When AuCs3Ge4 (space group Pmmn) (-1% [010] uniaxial strain) is calculated with HSE06@PBE, the computed smallest direct gap is 1.423 eV.
When ZnTiMg (space group P4/nmm) (at the lattice parameters of MgHfZn) is calculated with HSE06, the computed band gap is 0.00 eV.
When CuMo4Ti (space group F-43m) is calculated with MACE-MPA-0 (machine-learned potential) (remark: without LO-TO splitting), the highest zone-center phonon frequency is 179 cm⁻¹.
When TaCs2Br6 (space group Fm-3m) is calculated with PBEsol, the volume is 33.5 Å³ per atom.
We ran PBEsol+DMFT on VW2Se4Te2 (space group P3m1) (-1% equibiaxial strain in (0001)) and found that its computed band gap is 0.00 eV.
When ordered PuAs0.75P0.25 (space group Pm-3m) (+1% equibiaxial strain in (001)) is calculated with AM05, the net magnetic moment is 2.49 μB per atom.
When ordered Hf0.25Zr0.75CoPtIn (space group P-43m) is calculated with PBEsol+DMFT, the largest lasting moment of a d shell in the paramagnet is 1.496 μB and the largest instantaneous moment of a d shell is 1.775 μB.
We ran HSE06+D3 on PoBiBr (space group P3m1) (+2% [11-20] uniaxial strain) and found that its mean transverse strain is -0.569 %.
We ran r²SCAN on PbMgAsO4F (space group C2/c) and found that its volume is 13.3 Å³ per atom.
We ran HSE06 on Al7P4Sb3 (space group R3) and found that its computed band gap is 1.87 eV.
When NaCaLuF6 (space group P3) is calculated with PBEsol, the shear modulus (Hill average) is 47.87 GPa, the Young's modulus (Hill average) is 121.7 GPa, the elastic constant C11 is 147.7 GPa, the elastic constant C12 is 54.96 GPa and the elastic constant C13 is 59.50 GPa.
We ran LDA on Se (space group C2221) (-1% [010] uniaxial strain) (remark: doubtful: it relaxed to a cell whose proportions differ from the given one's by over 8%) and found that its volume is 24.6 Å³ per atom. In experiments on unstrained Se (P21/c), the volume is 29.25 Å³/atom (150 K, diffraction).